Experimentally, CaZrO3 (orthorhombic perovskite, Pnma) has a refractive index of 2.05 (at 589 nm, least principal value). At the DFT (PBEsol) level, CaZrO3 [R-3c] shows a lowest optical phonon frequency at Γ (imaginary shown as negative) of -139.0 cm^-1, a relative permittivity εr (electronic contribution, averaged over directions) of 4.646, an orientationally averaged refractive index in the long-wavelength limit of 2.155 and a birefringence n∥ − n⊥ relative to the optic axis of -0.041.

As measured, unstrained Sr2CoWO6 (P21/c) has a volume of 12.39 Å³/atom (diffraction). According to DFT (PBEsol), Sr2CoWO6 [Fm-3m] (-0.8% biaxial strain parallel to (001)) has a mean atomic volume of 12.0 Å3/atom.

According to HSE06 hybrid DFT, BaAg2Si [R3m] has an E_form of -0.15 eV per atom.

According to TPSS, VAu3 [Pm-3m] (on the lattice of VRh3) has a net magnetization of 0.87 μ_B/atom.

According to DFT (PBEsol), ZnInGaSnN4 [Amm2] (Cm-type order, 50% pairs of dissimilar atoms) has a mean atomic volume of 13.4 Å3/atom.

According to r2SCAN meta-GGA, BaAu2SiSe4 [I222] has a mean atomic volume of 27.8 Å3/atom.

According to DFT (PBEsol), Fe4Co8SiGe3 [Pm-3m] has a mean atomic volume of 11.1 Å3/atom.

According to r2SCAN meta-GGA, TaMoAuAl5 [Pmm2] has a first-shell Al bond distance (max.) of 3.019 Å.

At the GLLB-SC level, K2LiGaF6 [Fm-3m] (at a pressure of 2.5 GPa) (remark: doubtful) shows a reciprocal of the direction-averaged inverse hole effective mass of 1.638 m_e.

According to HSEsol, Cr3Co [Pm-3n] has a near-Fermi-level density of states (DOS, window half-width ≈ 0.2 eV) of 0.385 states/eV per atom, a spin polarisation of the electronic states near the Fermi level of 42.01 % and a max. atomic spin moment ms of 1.899 Bohr magnetons.

At the DD-PBE0 level, SrCaPd2O6 [Amm2] (-2.4% axial strain in the [010] direction) shows a calculated minimum vertical band gap of 1.565 eV.

According to DFT (PBEsol), La2YScO6 [P-6m2] (-1% axial strain in the [0001] direction) has a mean atomic volume of 19.2 Å3/atom.